First-principles data

We ran r²SCAN on CdTaS₂ [P6₃/mmc, hexagonal] and found that its square root of the Fermi-surface average of v_F² is 5.35 10⁵ m/s, its a-axis plasma frequency is 4.79 eV, its plasma frequency ωp along b is 4.79 eV and its unscreened plasma frequency along c is 1.35 eV.
We ran Boltzmann equation in r2SCAN+U on delafossite cuprous chromite (temperature: 300) (remark: without scattering by spins) and found that its average lattice thermal conductivity at 300 K (r2SCAN+U) is 66.0 W/(m K), its r2SCAN+U BTE phonon thermal conductivity κph in the direction of poorest heat conduction at 300 K is 62.26 W/(m K) and its r2SCAN+U Boltzmann-transport phonon thermal conductivity anisotropy factor (highest/lowest direction) at T = 300 K is 1.18. When it is measured, the thermal conductivity is 5.5 W/(m K) (polycrystal, 300 K).
When Pt5Ge2 [C2/c] is calculated with phonons alone in r2SCAN, at 300 K, the electron MFP at 300 K from r²SCAN is 5.1 nm.
We ran r²SCAN on B₂O₃ (boron oxide) [Pbcn, orthorhombic] and found that its E_f is -2.52 eV atom⁻¹. Experimentally, B2O3 (hexagonal, P3121) has a formation enthalpy of -1272.8 kJ/mol, or -2.6383 eV/atom (298 K).